Crystal, Symmetry, System, Theory, Remark, Result, measured
Ga4Al4PAs7, R3, "neutral arsenic monovacancy (VAs) (site 1 of 3), 32-atom supercell", r2SCAN+D3(BJ)-ATM+SOC, -, calculated widest band gap in the vicinity of the Fermi level 0.252 eV; calculated gap between the highest occupied and lowest unoccupied levels 0.000 eV, -
InGa3P3As, R3m, "neutral As-on-In antisite, 32-atom cell, from the pure elements", DFT (r2SCAN), -, E_form 1.64 eV, -
copper germanide, Pm-3m, -, DFT (r2SCAN), -, average DOS within approximately ±0.2 eV of the Fermi level 0.302 states/eV per atom; average band velocity magnitude at E_F 10.18 10⁵ m/s, -
sphalerite zinc telluride, -, "vanadium incorporated on the zinc sublattice, V doping level: 12.5%", revM06, doubtful, calculated widest band gap in the vicinity of the Fermi level 2.348 eV; calculated gap between the highest occupied and lowest unoccupied levels 2.348 eV, undoped ZnTe (F-43m): band gap = 2.26 eV